DFT results

When trigonal TiCoNiSi₆ [P3m1, no. 156] ([11̄00] axis strained uniaxially by +1%) is calculated with GGA-PBEsol, the mean strain normal to the load axis is -0.340 %.
When trigonal Pt₇Ge₂Si₂ [P3m1, no. 156] is calculated with GGA-PBEsol, the D_calc is 14.77 g/cm3, the mean nearest-neighbor separation is 2.449 Å, the unit-cell parameter a is 3.938 Å, the unit-cell parameter c is 13.12 Å and the avg. 1NN shell distance (Pt site) is 2.887 Å.
We ran GFN1-xTB (tight binding) on hexagonal AlGa₅N₆ [P6̄m2, no. 187] (remark: doubtful: it relaxed to a cell whose proportions differ from the given one's by over 8%) and found that its volume per atom is 16 Å^3/atom.
We ran AM05 on rhombohedral NiPd [R3̄m, no. 166] (pressurized to 3 GPa) and found that its net spin moment is 0.5 μB/atom.
We ran GGA-PBEsol on hexagonal Cr₂SbTe [P6̄m2, no. 187] and found that its mean density of states in a window of roughly ±0.2 eV centred on EF is 0.578 states/eV per atom, its mean Fermi speed is 4.162 10⁵ m/s, its DOS spin polarization near EF is 29.12 % and its highest spin moment of any atom is 2.909 Bohr magnetons.
We ran PET-OMat-S (machine-learned potential) on monoclinic Sn₂C₃Si₃ [Cm, no. 8] and found that its formation energy from the elements is 0.5 eV/atom.
When monoclinic MgMnO₂ [Cm, no. 8] is calculated with GGA-PBE (remark: not the ground state), the formation energy from the elements is -1.9 eV/atom.
We ran PBE+U on EuYGaSi3 [Pnma] and found that its unit-cell parameter a is 6.731 Å, its cell parameter along the b axis is 4.288 Å and its unit-cell parameter c is 17.91 Å.
When tetragonal SrSnO3 [I4/mcm] (+3% biaxial strain in the (100) plane) is calculated with GGA-PBEsol (remark: doubtful: two programs disagree under PBEsol), the energy relative to the unstrained structure is 19.17 meV per atom.
When monoclinic Rb₂LiFe₃F₁₂ [C2/m, no. 12] is calculated with PBE+U, the unit-cell parameter a is 12.60 Å, the cell parameter along the b axis is 7.456 Å, the unit-cell parameter c is 7.326 Å and the conventional unit cell angle β is 124.0 deg.
We ran WC on a 2D form of B₂PN (under an in-plane biaxial strain of +1.5%) and found that its energy relative to the unstrained structure is 11.60 meV per atom and its average in-plane stress (tensile positive) is 3.411 N/m.
We ran GGA-PBEsol on tetragonal GaAlSb₂ [P4̄m2, no. 115] and found that its bulk modulus K is 53 GPa.
We ran MACE-MPA-0 (machine-learned potential) on hexagonal LaRu₃As₂ [P6/mmm, no. 191] (remark: without LO-TO splitting) and found that its ω_max(Γ) is 259 cm^-1.
We ran GGA-PBEsol on D019 Ti₃Ga [P6₃/mmc, no. 194] and found that its bulk modulus K is 129 GPa.
When L21 FeCo₂In ([111] axis strained uniaxially by +2%) is calculated with GGA-PBE, the net spin moment is 1.3 μB/atom.
When hexagonal Ni₄ZnPb [P6̄m2, no. 187] is calculated with optB88-vdW (remark: doubtful), the mean density of states in a window of roughly ±0.2 eV centred on EF is 0.660 states/eV per atom.
When BiNbTe4 [P21/m] is calculated with PBE+D3(BJ), the formation energy from the elements is -0.2 eV/atom.
We ran GGA-PBEsol on trigonal In₂PSb [P3m1, no. 156] and found that its unit-cell parameter a is 4.355 Å, its unit-cell parameter c is 7.199 Å, its D_calc is 5.369 g/cm3, its mean nearest-neighbor separation is 2.615 Å, its smallest first-neighbour distance of indium is 2.548 Å and its maximum first-shell bond length around indium is 2.813 Å.
We ran GGA-PBEsol on cubic CaRuO₃ [Pm3̄m, no. 221] (remark: not the ground state) and found that its mean density of states in a window of roughly ±0.2 eV centred on EF is 0.611 states/eV per atom and its DOS spin polarization near EF is 13.03 %.
When a 2D form of LaOBiS₂ (under an in-plane biaxial strain of -0.8%) is calculated with revPBE+D3(BJ), the E_vac − E_VBM is 5.1 eV.
We ran GGA-PBEsol on trigonal InGaAlP₃ [P3m1, no. 156] and found that its calculated band gap Eg is 1.1 eV.
When monoclinic Na₂P₂Te₃S₃ [Cm, no. 8] (lattice fixed to that of Ag₂P₂Te₃S₃) is calculated with GGA-PBE, the calculated band gap Eg is 0.7 eV.
We ran MACE-MPA-0 (machine-learned potential) on Al3B3N5As [Cm] and found that its formation energy from the elements is -0.7 eV/atom.
When orthorhombic Si₃Ge₂Sn [Imm2, no. 44] ([100] axis strained uniaxially by -0.8%) is calculated with DFT-LDA, the volume per atom is 22 Å^3/atom.
When Hf2ZrTiO8 [P-42m] is calculated with DFT-LDA (remark: without LO-TO splitting), the ω_max(Γ) is 743 cm^-1.
When orthorhombic TaNbN₂ [Imm2, no. 44] (-3% equibiaxial strain in (001)) is calculated with DFT-LDA, the volume per atom is 10 Å^3/atom.
When orthorhombic Mg₃Ti₂O₇ [Cmc2₁, no. 36] is calculated with PBE0, the calculated smallest direct gap is 5.263 eV.
When hexagonal HfTaFe₄ [P6₃mc, no. 186] is calculated with GGA-PBEsol, the net spin moment is 1.0 μB/atom.
When tetragonal Ca₆PAsCl₆ [P4/mmm, no. 123] is calculated with GGA-PBE, the total (electronic + ionic) dielectric constant is 11.
We ran DFT-LDA on trigonal Y₂GaAl₃N₆ [P3m1, no. 156] and found that its bulk modulus K is 220 GPa.
When tetragonal HgTe [I4̄m2, no. 119] is calculated with GGA-PBEsol (remark: doubtful), the elastic constant C44 is 19.04 GPa, the Poisson's ratio (Voigt–Reuss–Hill average) is 0.362, the longitudinal acoustic velocity (polycrystalline average) is 2.741 km s⁻¹, the speed of sound (shear waves, polycrystal) is 1.276 km s⁻¹ and the θD from elastic constants is 131.3 K. As measured, HgTe (F-43m) has a Poisson's ratio of 0.344 (isotropic average of measured elastic constants) and a longitudinal speed of sound of 2.76 km/s (298 K). As measured, HgTe (sphalerite, F-43m) has a Debye temperature of 141 K.
We ran HSE on a 2D form of GeSnS₂Se₂ and found that its conduction band minimum below the vacuum level is 5.3 eV.